First-principles data

O2 Sr1 Tl2 in P-3m1 by r2SCAN → volume per atom 21.3 Å³ per atom
O16 Pb2 Se7 in P1 by PBEsol → volume per atom 17.3 Å³ per atom
As1 Ge1 Sb1 Te1 in R3m by r2SCAN+rVV10 → volume per atom 27.0 Å³ per atom
Li1 Mo1 N3 V1 in P6_3mc by r2SCAN → volume per atom 9.2 Å³ per atom
Cu1 Nb3 O8 in P1 by PBEsol → volume per atom 13.6 Å³ per atom; vs measured: Cu1 Nb3 O8 (P21/c): volume = 11.67 Å³/atom (diffraction)
Al1 Ge2 La1 O9 Sr2 in Cmcm by r2SCAN → volume per atom 15.5 Å³ per atom
Fe3 Mn2 Rh3 in P-4m2 by r2SCAN → volume per atom 13.4 Å³ per atom
TmAgGeTe3 in P3m1 by r2SCAN+rVV10 → volume per atom 27.8 Å³ per atom
Ir2Pt in P-3m1 by r2SCAN → volume per atom 14.6 Å³ per atom
Be2SeS in I-42d by HSE06 → volume per atom 15.6 Å³ per atom
Cu2O in Cmce by r2SCAN+U → volume per atom 12.6 Å³ per atom; vs measured: Cu2O (Pn-3m): volume = 12.97 Å³/atom (diffraction)
O5 Rb3 Ta1 in P2_1/c by r2SCAN0 → volume per atom 21.6 Å³ per atom
F3 P1 in R3m by HSE06+D3 → volume per atom 26.5 Å³ per atom
Ba2 In1 Li1 Te3 in P3m1 by r2SCAN+rVV10 → volume per atom 38.4 Å³ per atom
Co4 Ge1 Sb9 Sn2 Y1 in P1 by r2SCAN+rVV10 → volume per atom 21.5 Å³ per atom
Ca1 Dy1 Na1 O6 Zn3 in P2_12_12_1 by r2SCAN → volume per atom 11.7 Å³ per atom